Simulation summary

Q: What does r²SCAN give for neutral manganese on the indium site (Mn_In) in In₂MnZr₆ (P-62m) (27 atoms per supercell)?
A: The mean outward displacement of first-shell atoms from the defect site is -0.141 Å and the maximum host-atom displacement Δr_max is 0.377 Å.

Q: What does GGA-PBEsol give for Hg (P63/mmc)?
A: The cell volume per atom is 23.5 A^3/atom.
As measured, Hg (P21/c) has a volume of 45.13 Å³/atom (diffraction).

Task: estimate the r²SCAN result for an aluminum-on-iron substitution (Al_Fe) in tetrataenite (FeNi) (substituted fraction x = 1/16).
Answer: unit-cell parameter a 2.521 Å, c-axis lattice parameter 3.523 Å, average distance from the dopant site to its 12 nearest neighbors 2.523 Å and relative change in mean atomic volume 0.285 %

Task: estimate the r²SCAN result for a neutral Cd vacancy (next to 3 O and 1 S) in Cd2OS (P3m1) (36-atom cell, from the pure elements).
Answer: energy of formation 3.93 eV

Task: estimate the PBEsol+D4 result for a 2D form of InAuTe₂ (Pccm) (2-layer-thick film).
Answer: IP 5.11 eV

Task: estimate the optB88-vdW result for a neutral vacant sulfur site (Va_S) (site 5 of 6) in Sn₄S₆SeTe (P3m1) (supercell size: 36 atoms, reference: pure elements) (remark: doubtful: it includes the strain energy of another functional's geometry).
Answer: energy of formation 1.57 eV

Q: What does TPSS give for Mg4HfZrTi2O12 (R3) (remark: doubtful: it includes the strain energy of another functional's geometry)?
A: The formation energy from the elements is -3.10 eV per atom.

Q: What does GGA-PBEsol give for As substituting for Al in NiAl2O4 (I41/amd) (1 in 8)?
A: The substitutional energy is 6.09 eV.